Calculated properties

According to the learned potential PET-MAD, at its own relaxed structure and not DFT's, Ba2SnGeO6 in Pnma, no. 62 has a MLIP-relaxed volume of 16.08 Å^3/atom, a MLFF-predicted E_form after MLFF relaxation of -2.457 eV/atom and a formation energy with respect to competing phases, with relaxations and energies from the same ML interatomic potential of 40 meV/atom. According to the learned potential PET-MAD, at its own relaxed structure and not DFT's, antimony thiophosphate (SbPS4) in P2_1/c, no. 14 has a MLIP-relaxed volume of 29.46 Å^3/atom, a MLFF-predicted E_form after MLFF relaxation of -0.303 eV/atom and a formation energy with respect to competing phases, with relaxations and energies from the same ML interatomic potential of 13 meV/atom. In the lab, SbPS4 (P-1) shows a volume of 25.58 Å³/atom (293 K, diffraction). At the the learned potential PET-MAD, at its own relaxed structure and not DFT's level, NbAl in Cmmm, no. 65 shows a MLIP-relaxed volume of 16.61 Å^3/atom, a MLFF-predicted E_form after MLFF relaxation of -0.340 eV/atom and a formation energy with respect to competing phases, with relaxations and energies from the same ML interatomic potential of 55 meV/atom. At the the learned potential PET-MAD, at its own relaxed structure and not DFT's level, Zn3MoO6 in P1, no. 1 shows a MLIP-relaxed volume of 13.19 Å^3/atom, a MLFF-predicted E_form after MLFF relaxation of -1.681 eV/atom and a formation energy with respect to competing phases, with relaxations and energies from the same ML interatomic potential of 176 meV/atom. At the the learned potential PET-MAD, at its own relaxed structure and not DFT's level, YIrB in Imma, no. 74 shows a MLIP-relaxed volume of 16.03 Å^3/atom, a MLFF-predicted E_form after MLFF relaxation of -0.523 eV/atom and a formation energy with respect to competing phases, with relaxations and energies from the same ML interatomic potential of 300 meV/atom. At the the learned potential PET-MAD, at its own relaxed structure and not DFT's level, LaHfSbO5 in P3m1 shows a MLIP-relaxed volume of 15.28 Å^3/atom, a MLFF-predicted E_form after MLFF relaxation of -2.995 eV/atom and a formation energy with respect to competing phases, with relaxations and energies from the same ML interatomic potential of 101 meV/atom. At the the learned potential PET-MAD, at its own relaxed structure and not DFT's level, Hf6Ge in P2_1/m, no. 11 shows a MLIP-relaxed volume of 21.24 Å^3/atom, a MLFF-predicted E_form after MLFF relaxation of -0.234 eV/atom and a formation energy with respect to competing phases, with relaxations and energies from the same ML interatomic potential of 72 meV/atom. According to the learned potential PET-OMATPES, at its own relaxed structure and not DFT's, SrCoSc2S6 in Cm, no. 8 has a MLIP-relaxed volume of 19.73 Å^3/atom, a MLFF-predicted E_form after MLFF relaxation of -1.669 eV/atom and a formation energy with respect to competing phases, with relaxations and energies from the same ML interatomic potential of 75 meV/atom. At the the learned potential PET-MAD, at its own relaxed structure and not DFT's level, Ir4B3 in Fmm2, no. 42 shows a MLIP-relaxed volume of 11.41 Å^3/atom, a MLFF-predicted E_form after MLFF relaxation of -0.275 eV/atom and a formation energy with respect to competing phases, with relaxations and energies from the same ML interatomic potential of -1 meV/atom. According to the learned potential PET-OMATPES, at its own relaxed structure and not DFT's, EuNi3N3 in P6_3/mmc, no. 194 has a MLIP-relaxed volume of 11.33 Å^3/atom, a MLFF-predicted E_form after MLFF relaxation of -0.041 eV/atom and a formation energy with respect to competing phases, with relaxations and energies from the same ML interatomic potential of 321 meV/atom. According to the learned potential PET-OMATPES, at its own relaxed structure and not DFT's, MnCu4C2S2 in R-3m, no. 166 has a MLIP-relaxed volume of 13.37 Å^3/atom, a MLFF-predicted E_form after MLFF relaxation of 0.027 eV/atom and a formation energy with respect to competing phases, with relaxations and energies from the same ML interatomic potential of 350 meV/atom. According to the learned potential PET-MAD, at its own relaxed structure and not DFT's, CdIn2GeO6 in P-1, no. 2 has a MLIP-relaxed volume of 12.89 Å^3/atom, a MLFF-predicted E_form after MLFF relaxation of -1.685 eV/atom and a formation energy with respect to competing phases, with relaxations and energies from the same ML interatomic potential of 68 meV/atom. At the the learned potential PET-MAD, at its own relaxed structure and not DFT's level, La2Ge in I4/mmm shows a MLIP-relaxed volume of 29.72 Å^3/atom, a MLFF-predicted E_form after MLFF relaxation of -0.724 eV/atom and a formation energy with respect to competing phases, with relaxations and energies from the same ML interatomic potential of 29 meV/atom. According to the learned potential PET-MAD, at its own relaxed structure and not DFT's, NbPSe in P4/nmm has a MLIP-relaxed volume of 18.47 Å^3/atom, a MLFF-predicted E_form after MLFF relaxation of -0.713 eV/atom and a formation energy with respect to competing phases, with relaxations and energies from the same ML interatomic potential of 163 meV/atom. Experiment gives NbPSe (Immm) a volume of 17.15 Å³/atom (diffraction). At the the learned potential PET-MAD, at its own relaxed structure and not DFT's level, AuGeN in P2_1/m, no. 11 shows a MLIP-relaxed volume of 14.96 Å^3/atom, a MLFF-predicted E_form after MLFF relaxation of -0.002 eV/atom and a formation energy with respect to competing phases, with relaxations and energies from the same ML interatomic potential of 89 meV/atom. According to the learned potential PET-MAD, at its own relaxed structure and not DFT's, zirconium(IV) nitride (Zr3N4) in C2/m, no. 12 has a MLIP-relaxed volume of 12.24 Å^3/atom, a MLFF-predicted E_form after MLFF relaxation of -1.803 eV/atom and a formation energy with respect to competing phases, with relaxations and energies from the same ML interatomic potential of 21 meV/atom. Experiment gives Zr3N4 (I-43d) a volume of 10.94 Å³/atom (diffraction).